First-principles data

crystal & space group & case & functional & remark & result & measured \\
\hline
CaFeO$_3$ & Pm-3m & cell parameters taken from BaFeO$_3$ & r²SCAN+rVV10 & - & net magnetic moment 0.80 μB per atom & - \\
Zr$_4$InAl & P-6m2 & - & GGA-PBEsol & - & elastic constant C33 206.8 GPa; elastic constant C44 52.56 GPa; Poisson's ratio (Hill average) 0.292; longitudinal speed of sound in a polycrystal 5.166 km/s; transverse speed of sound in a polycrystal 2.800 km/s; elastic Debye temperature 338.1 K & - \\
Zr3WSi2 & Fmm2 & - & GGA-PBEsol & - & bulk modulus 164 GPa & - \\
HfTaMo$_2$ & P4/mmm & - & HISS+SOC & - & density of states within about 0.2 eV of the Fermi level 0.934 states/eV per atom; mean Fermi velocity 4.995 10⁵ m/s & - \\
Mg2Zn3S4Se & R3m & - & GGA-PBEsol & - & mean electron effective mass 0.18 electron masses & - \\
Mg3Zr & P4/mmm & - & GGA-PBEsol & - & elastic Debye temperature 380.7 K & - \\
Ba$_2$Zn$_4$Bi$_3$P & C222 & under biaxial strain of +3% in the (001) plane, other dimensions fixed & r²SCAN & without LO-TO splitting & highest zone-center phonon frequency 172 cm⁻¹ & - \\
LaY$_2$F$_3$At$_6$ & Cm & - & PET-MAD-S 1.6+D3(BJ) (machine-learned potential) & without LO-TO splitting & highest zone-center phonon frequency 265 cm⁻¹ & - \\
LuTeCl & P4/nmm & - & r²SCAN & - & bulk modulus 70 GPa & - \\
GaAlN$_2$ & P3m1 & cell parameters taken from InAlN$_2$ & GGA-PBEsol & - & mean electron effective mass 0.16 electron masses & - \\
Li$_3$Sb & Fm-3m & - & GGA-PBEsol & - & volume 17.1 Å³ per atom & volume = 17.64 Å³/atom (diffraction) \\
B4P3N & Imm2 & +3% biaxial strain in the (010) plane & DFT-LDA & without LO-TO splitting & highest zone-center phonon frequency 1074 cm⁻¹ & - \\